[HSE12] rhombohedral InGa4P2Sb3 in R3m, in the InGa4P2As3 lattice (remark: doubtful): calculated electronic band gap = 0.56 eV
[AM05] monoclinic barium indium oxide (Ba2In2O5) in C2/m: calculated electronic band gap = 1.79 eV; vs lab value: Ba2In2O5 (Ima2): optical gap = 2.94 eV (at an unstated temperature, by diffuse reflectance spectroscopy, on a polycrystal)
[HSE06] rhombohedral In2Ga5As7 in R3m: calculated electronic band gap = 0.64 eV
[HSE06] SrPb5S6 in C2/m, at 1.5 GPa: calculated electronic band gap = 1.47 eV
[HISS] M-type LuTaO4 in C2/c, -1.5% uniaxial strain along [001], other dimensions held: calculated electronic band gap = 6.56 eV
[LDA] RbPbTlBr6 in P312: calculated electronic band gap = 1.32 eV
[GLLB-SC] PH4Br in P4/nmm: calculated electronic band gap = 7.21 eV
[HSE12s+SOC] rhombohedral Sb2Se2Te in R-3m: calculated electronic band gap = 0.46 eV
[GGA-PBEsol] tetragonal HfZrH4 in P4/mmm: calculated electronic band gap = 0.00 eV
[HSE06] β-strontium carbodiimide: calculated electronic band gap = 4.39 eV
[r²SCAN] rhombohedral boron monoselenide (BSe) in R-3m: calculated electronic band gap = 2.23 eV
[GGA-PBEsol] tetragonal TaHf2W3 in P4/mmm, in the TaNb2W3 lattice: calculated electronic band gap = 0.00 eV